Q: What does r2SCAN+rVV10 give for Cl6 Kr2 Na1 Pa1 in Fm$\bar{3}$m, cubic?
A: The volume is 30.7 Å³ per atom.

Task: estimate the r²SCAN result for hydrogen fluoride in Cmc2$_1$, orthorhombic.
Answer: electronic permittivity 1.77, lowest optical vibration at Γ 75 cm⁻¹, highest vibration at Γ, with the longitudinal shift 3315 cm⁻¹ and mean frequency of the polar vibrations 342 cm⁻¹

Task: estimate the r2SCAN+D4 result for ZrRhBi in F-43m.
Answer: calculated band gap 1.15 eV

Task: estimate the r2SCAN+U result for F6 Mg1 Mo1 in R$\bar{3}$, rhombohedral.
Answer: density 3.66 g/cm³ and energy above competing phases -35 meV/atom

Q: What does r2SCAN+rVV10 give for Al2 I1 La2 in P6$_3$/mmc, hexagonal?
A: The highest plasma frequency of any direction is 3.45 eV and the ratio of the middle to the lowest plasma frequency is 2.6.

Task: estimate the r2SCAN+rVV10 result for LiNdSb2 in P4/nmm.
Answer: energy of formation -1.01 eV per atom

Q: What does r²SCAN give for ScGa2 in Imma?
A: The net moment is 0.00 μB per atom.

Q: What does r²SCAN give for SrPbAlNbO6 in P4/nmm?
A: The energy of formation is -2.83 eV per atom.

Task: estimate the r²SCAN result for Al1 Ba1 Sn1 in P$\bar{6}$m2, hexagonal.
Answer: energy of formation -0.56 eV per atom

Q: What does r2SCAN with spin-orbit coupling give for AgBiS2 in R-3m?
A: The band gap with spin-orbit coupling in r2SCAN is 0.37 eV.
Measurements on AgBiS2 (alloy, Fm-3m) find a band gap of 0.98 eV (295 K, UV-Vis-NIR absorption).

Q: What does r²SCAN give for 2H-CuScO2 in P63/mmc (temperature: 300)?
A: The share of the heat-carrying phonons' scattering that is by four-phonon collisions at 300 K by the Boltzmann equation in r2SCAN is 13 %, the free path beyond which half of the heat is carried at 300 K by the Boltzmann equation in r2SCAN is 90.0 nm and the rise in the lattice thermal conductivity in r2SCAN at 300 K with one isotope of each element is 2.6 %.

Task: estimate the anisotropic Eliashberg theory in PBEsol result for B1 Ca1 N1 Pd1 in P4/nmm, tetragonal.
Answer: superconducting temperature by anisotropic Eliashberg theory 0.4 K

Q: What does r²SCAN give for Cd1 La2 Tl1 in Fm$\bar{3}$m, cubic?
A: The density is 7.97 g/cm³, the cohesive energy is 3.23 eV/atom and the states at Fermi level is 0.464 per eV per atom.

Q: What does PBEsol, Reuss's bound at 300 K give for Ga4 Ni3 Si3 in Im$\bar{3}$m, cubic?
A: The Reuss bulk modulus at 300 K by PBEsol is 121.1 GPa.

Q: What does r2SCAN+rVV10 give for Ag1 Br1 Cl1 Cs1 in P4/nmm, tetragonal?
A: The volume is 33.1 Å³ per atom.

Q: What does r²SCAN give for F1 Mg1 P1 Sr1 in P4/nmm, tetragonal?
A: The calculated band gap is 2.18 eV.

Q: What does GGA-PBEsol give for B20 rhodium germanide in P2$_1$3, cubic?
A: The rise of the phonon-limited resistivity with temperature at 300 K is 0.36 % per K.

Q: What does r2SCAN, harmonic give for α-silver gallium oxide in R$\bar{3}$m, rhombohedral?
A: The ratio of the lowest phonon gap's upper edge to its lower (1 if there is no gap) by r2SCAN is 1.03, the top of the phonon spectrum by r2SCAN is 700 cm⁻¹, the lowest optical phonon at Γ (negative if imaginary) by r2SCAN is 81 cm⁻¹, the mean frequency of Ag's vibrations by r2SCAN is 126 cm⁻¹, the root-mean-square displacement of Ag along one axis at 298 K by r2SCAN is 0.088 Å and the root-mean-square displacement of Ag along one axis at 0 K by r2SCAN is 0.0391 Å.

Q: What does HSE give for Al2 O6 W1 in P$\bar{3}$1m, trigonal?
A: The calculated least direct gap is 4.29 eV.

Q: What does r2SCAN, of the electrons alone, at long wavelengths give for CsCl-type thallium iodide?
A: The birefringence is 0.000 and the refractive index is 2.542.
Experiment gives it a refractive index of 2.78 (cubic, at 589 nm).

Q: What does HSE give for Mo1 N4 Zn3 in Pmn2$_1$, orthorhombic?
A: The calculated least direct gap is 3.56 eV.

Q: What does GGA-PBEsol give for Cu7 Sb1 in P4/mmm, tetragonal?
A: The resistivity at 300 K of a square wire 8 nm wide is 14.8 μΩ cm.

Q: What does HSE give for Na3SeF in Pm-3m?
A: The calculated band gap is 3.33 eV.

Task: estimate the r²SCAN result for Lu2IrHg in Fm-3m.
Answer: energy of formation -0.71 eV per atom